Computed values

1. MgZnPI (P3m1), at 2 GPa: PBEsol volume per atom 26.2 Å³ per atom
2. Sr2TiSnO6 (Fm-3m), +1% uniaxial strain along [110]: PBEsol volume per atom 12.6 Å³ per atom
3. W: LDA volume per atom 15.4 Å³ per atom; vs expt.: volume 15.85 Å³/atom (298 K, diffraction)
4. Ce2GaSb4As (I4mm), -1.2% biaxial strain in the (001) plane: PBEsol volume per atom 23.4 Å³ per atom
5. LiAgFeTe2 (C2/m): PET-OMat-S (machine-learned potential) (remark: not the ground state) volume per atom 27.0 Å³ per atom
6. Ti3VO8 (C222), -2% uniaxial strain along [100]: PET-OMat-S (machine-learned potential) volume per atom 11.6 Å³ per atom
7. Cd6Hg2MgZnTe10 (Pm), +1% biaxial strain in the (001) plane: PBE volume per atom 35.9 Å³ per atom
8. brookite TiO2 (Pbca), +0.8% biaxial strain in the (010) plane: PET-MAD-S 1.6 (machine-learned potential) volume per atom 10.8 Å³ per atom; vs expt.: unstrained TiO2 (Pbca): volume 10.72 Å³/atom (diffraction)
9. Ti4Al2CN (P-3m1): PBEsol volume per atom 13.3 Å³ per atom
10. In2Te3 (Imm2), +3% uniaxial strain along [001]: PBE+D3(BJ) volume per atom 36.0 Å³ per atom; vs expt.: unstrained In2Te3 (F-43m): volume 35.18 Å³/atom (diffraction)
11. KNbO3 (Pm-3m), at 6 GPa: PET-OMAD-S (machine-learned potential) volume per atom 12.3 Å³ per atom; vs expt.: KNbO3 (P4mm) at ambient pressure: volume 12.98 Å³/atom (diffraction)
12. MgNiSn2H6 (Amm2): rev-vdW-DF2 volume per atom 12.3 Å³ per atom
13. ordered Sn0.5Ge0.5Te (R-3m), +0.8% biaxial strain in the (0001) plane: PET-OMat-S (machine-learned potential) volume per atom 30.1 Å³ per atom
14. In2CTe (R3m): PBEsol volume per atom 24.2 Å³ per atom
15. MnGeSSe (Pm): rev-vdW-DF2 volume per atom 19.8 Å³ per atom
16. Ti3GeO8 (Cm), +3% biaxial strain in the (100) plane: PBEsol volume per atom 11.5 Å³ per atom